NbCrF6 in P4/mmm was studied in PET-OMat-S (machine-learned potential), where its volume equals 17.9 A^3/atom. When NbCrF6 (I4/mmm) is measured, the volume is 16.22 Å³/atom (293 K, diffraction).